| compound | space group | case | functional | remark | result | measured |
|---|---|---|---|---|---|---|
| In2GaP2As | Imm2 | - | GGA-PBEsol | - | harmonic mean of the directional hole effective masses 0.106 m_e | - |
| CaPd2As2 | I4/mmm | on the lattice of BaPd2As2 | r²SCAN | - | electronic DOS in a window of about ±0.2 eV centered on the Fermi energy 0.420 states/eV per atom | - |
| WMo2ReS8 | P3m1 | +1.5% biaxial strain in the (0001) plane | PBE+D3(BJ) | - | perpendicular strain ε_⊥ along the (0001) normal -0.652 % | - |
| ordered CdSe0.25S0.75 | P-43m | - | Stillinger-Weber (force field) | - | volume per atom 25.5 Å³ per atom | - |
| ZrPtS4 | P2/m | +2% uniaxial strain along [001] | PBE+D3(BJ) | - | maximum distance from S to its first-shell neighbors 2.558 Å; strain averaged over the two transverse directions -0.454 % | - |
| ordered ZnS0.4Se0.2Te0.4 | C222_1 | - | Stillinger-Weber (force field) | - | Hill shear modulus 30.68 GPa; isotropic Young's modulus in the Voigt–Reuss–Hill (VRH) scheme 81.83 GPa; highest Γ-point phonon frequency of the simulation cell 432.6 cm^-1; energy relative to the ordered Imm2 structure 0.607 meV per atom | - |
| Li3CuO3 | P4_2/mnm | -3% biaxial strain in the (001) plane | B3LYP | - | calculated minimum vertical band gap 3.169 eV | - |
| ordered Al0.25Ga0.75BNP | P-6m2 | +1% biaxial strain in the (0001) plane | mBJ | - | calculated band-gap energy 0.73 eV | - |
| Mn2CoNi | Pmmm | at 4 GPa | GGA-PBE | - | cell parameter a 2.488 Å; lattice constant b 3.536 Å; c lattice constant 4.980 Å; volumetric mass density 8.624 g cm⁻³; average nearest-neighbor distance 2.470 Å; shortest bond length from Ni to its first coordination sphere 2.488 Å | - |
| SnSi5Ge6 | C2 | - | GGA-PBEsol | - | harmonic mean of the directional hole effective masses 0.122 m_e | - |
| ordered Hf0.6Zr0.4S2 | - | two-dimensional (2D) nanosheet, +0.5% uniaxial strain along a shortest lattice vector | GGA-PBEsol | - | valence band maximum below the vacuum level 6.32 eV | - |
| rock-salt scandium nitride | - | - | GGA-PBE | - | volume per atom 11.5 Å³ per atom | volume 10.94 Å³/atom (diffraction) |
| ordered HfS1.2Se0.8 | P-3m1 | P-3m1 order with 20% unlike pairs | PBE+D3(BJ) | doubtful: the gap is so narrow that the bands may be crossed or inverted | calculated minimum vertical band gap 0.936 eV | - |
| TiSnS4 | Imma | +0.5% uniaxial strain along [001] | GGA-PBE | - | calculated band-gap energy 0.00 eV | - |
| Ta2O5 | Pmmn | at 3 GPa | GGA-PBE | doubtful | shortest bond length from Ta to its first coordination sphere 1.907 Å | - |
| TiSi | Cmmm | -1.5% biaxial strain in the (001) plane | optB88-vdW | - | calculated band-gap energy 0.00 eV | unstrained TiSi (Pnma): band gap 0 eV (metallic, no gap) |
| Fe3Ga | Pm-3m | on the lattice of Fe3Si | GGA-PBE | - | electronic DOS in a window of about ±0.2 eV centered on the Fermi energy 0.541 states/eV per atom; average Fermi velocity 2.758 10⁵ m/s; degree of spin polarisation around E_F 0.12 %; max. atomic spin moment m_s 2.285 μB | unstrained Fe3Ga (Fm-3m): ordered moment 1.7 μB (for Fe) |
| WTeO6 | P4/mbm | - | GGA-PBEsol | - | volume per atom 13.1 Å³ per atom | - |
| NaLiTaVO6 | R3 | +1.2% biaxial strain in the (11-20) plane | DFT-LDA | - | volume per atom 10.4 Å³ per atom | - |
| SrNiO2 | Cmcm | no spin | DFT-LDA | - | calculated band-gap energy 0.00 eV | - |
| ordered Ge0.5Si0.5O2 | Pmn2_1 | - | GGA-PBEsol | - | electron effective mass m* 0.37 m_e | - |
| Pd3Ru2PtSi3 | Amm2 | +2% biaxial strain in the (001) plane | LAK | - | electronic DOS in a window of about ±0.2 eV centered on the Fermi energy 0.490 states/eV per atom | - |
| vanadyl arsenate | P-1 | +2% biaxial strain in the (001) plane | MACE-MPA-0+D3(BJ) (machine-learned potential) | - | E_strain 4.449 meV per atom; average of the two in-plane principal stresses (tension taken as positive) 2.242 GPa | - |
| 1T-hafnium disulfide | P-3m1 | - | SevenNet-l3i5+D3(BJ) (machine-learned potential) | - | bulk modulus K 46 GPa | bulk modulus 31.9 GPa |